Simulation summary

| Compound | Space group | System | Functional | Result | measured |
|---|---|---|---|---|---|
| fergusonite gadolinium tantalate | C2/c | - | hybrid DFT (HSE06) | computed least direct gap 5.90 eV | - |
| monoclinic W2P | P21/m | - | DFT (r2SCAN) | density 14.86 g/cm³; energy above competing phases 51 meV/atom; cohesive energy 6.67 eV/atom; states at Fermi level 0.45 per eV per atom | - |
| rhombohedral Sc4Pt3GeO14 | R-3m | - | DFT (r2SCAN) | shear modulus 122 GPa; Young's modulus 309 GPa | - |
| tetragonal Ga4TiSc | I-4m2 | - | DFT (r2SCAN) | density 6.24 g/cm³; energy above competing phases 34 meV/atom; cohesive energy 3.86 eV/atom; states at Fermi level 0.38 per eV per atom | - |
| triclinic IrGa23In8O48 | P1 | - | hybrid DFT (HSE06) | computed band gap with spin-orbit coupling 1.51 eV; density 6.32 g/cm³; energy above competing phases 16 meV/atom | - |
| Ca2Lu2Si2O9 | P21/c | - | an estimate of Ce³⁺'s light (PBEsol ΔSCF and a learned potential's force constants, scaled to measurement) | estimated energy of Ce³⁺'s 5d-4f emission 3.49 eV | - |
| orthorhombic TlAuCuP2 | Cmcm | (110) slab, slab: large | DFT (r2SCAN) | adsorption energy of H by r2SCAN -0.18 eV; adsorption energy of CO by r2SCAN -0.57 eV; adsorption energy of H less that of CO by r2SCAN 0.39 eV | - |
| monoclinic PtGe3O8 | P2 | - | DFT (r2SCAN) | density 7.84 g/cm³; cohesive energy 4.81 eV/atom | - |
| orthorhombic ordered Ta0.5Nb0.5B | Amm2 | - | DFT (r2SCAN) | net magnetic moment 0.0 μB/atom | - |
| orthorhombic MoMgNa4N4 | I222 | - | DFT (r2SCAN) | volume 15 Å³/atom | - |
| CuAl2O4 | I41/amd | (110) surface | r2SCAN+U+rVV10 | surface energy 1.7 J/m2 | - |
| monoclinic molybdenum(VI) oxide (MoO3) | Pc | - | DFT (r2SCAN) | volume 15 Å³/atom | MoO3 (Pnma): volume 12.69 Å³/atom (diffraction) |
| rhombohedral mercury titanate (HgTiO3) | R-3c | (11-26) slab | DFT (r2SCAN) | surface energy 0.7 J/m2 | - |
| cubic AlMnNi2 | Fm-3m | - | DFT (r2SCAN) | formation energy -0.5 eV/atom | AlMnNi2 (alloy, Pm-3m): formation enthalpy -128 kJ/mol, or -0.3317 eV/atom (high-temperature direct reaction calorimetry) |
| orthorhombic GaMo2Ta2B4 | Immm | - | DFT (r2SCAN) | net magnetic moment 0.0 μB/atom | - |
| tetragonal Ir8Rh | I4/mmm | - | DFT (r2SCAN) | volume 14 Å³/atom | - |
| orthorhombic SnPbY2Ge2 | Pmmn | - | DFT (r2SCAN) | net magnetic moment 0.0 μB/atom | - |
| orthorhombic Ti2ZrN3 | Fddd | - | DFT (r2SCAN) | volume 10 Å³/atom | - |
| Ba2Sr3O(O2)4 | C2 | - | hybrid DFT (HSE06) | computed least direct gap 4.47 eV; computed band gap with spin-orbit coupling 4.44 eV | - |
| cubic ZnBa3O4 | I-43d | - | a learned potential, on slabs that it relaxed and DFT didn't | mean surface energy of the equilibrium shape, from slabs that a learned potential relaxed and DFT didn't 0.47 J/m²; share of the equilibrium shape on its main form of face, from slabs that a learned potential relaxed and DFT didn't 100 %; flatness of the equilibrium shape, from slabs that a learned potential relaxed and DFT didn't 1; elongation of the equilibrium shape, from slabs that a learned potential relaxed and DFT didn't 1; sphericity of the equilibrium shape, from slabs that a learned potential relaxed and DFT didn't 0.81 | - |
| monoclinic ZnRu3 | P21/m | - | DFT (r2SCAN) | density 11.28 g/cm³; energy above competing phases 63 meV/atom; cohesive energy 5.09 eV/atom; states at Fermi level 0.82 per eV per atom | - |
| tetragonal Ga24Ru8Ba7 | P4/mmm | - | DFT (r2SCAN) | density 6.39 g/cm³; energy above competing phases 25 meV/atom; cohesive energy 3.90 eV/atom; states at Fermi level 0.50 per eV per atom | - |
| tetragonal calcium thorium phosphate (CaTh(PO4)2) | I-4m2 | - | hybrid DFT (HSE06) | computed band gap 7.3 eV | - |
| tetragonal Nb6Ra4O13 | I4/mmm | (001) slab | DFT (PBEsol) | work function 1.9 eV | - |
| tetragonal Al8ZnPd4Ni6Hf | I-4 | - | DFT (r2SCAN) | volume 13 Å³/atom | - |
| orthorhombic MoNb2Na2O6 | C2221 | H interstitial defect (H_i) | the study of a defect (r2SCAN, against HSE06's band edges) | defect's formation energy in mid-gap, under the growth that favours it 2.58 eV | - |
| orthorhombic In3SeS2 | Cmcm | - | r2SCAN+rVV10 | net magnetic moment 0.0 μB/atom | - |
| orthorhombic AlY3O6 | Cmc21 | - | DFT (r2SCAN) | density 4.96 g/cm³; energy above competing phases 16 meV/atom; cohesive energy 7.03 eV/atom | - |
| tetragonal Sc2KOTe2 | P4/mmm | - | DFT (r2SCAN) | volume 26 Å³/atom | - |
| orthorhombic CoFeTaTiAs2 | Pmn21 | - | DFT (PBEsol) | formation energy -0.7 eV/atom | - |
| rhombohedral AgLa4Na3Te8 | R-3m | no spin | r2SCAN+rVV10 | volume 33 Å³/atom | - |
| cubic lithium sulphide | - | - | r2SCAN+rVV10 | volume 15 Å³/atom | volume 15.62 Å³/atom (diffraction) |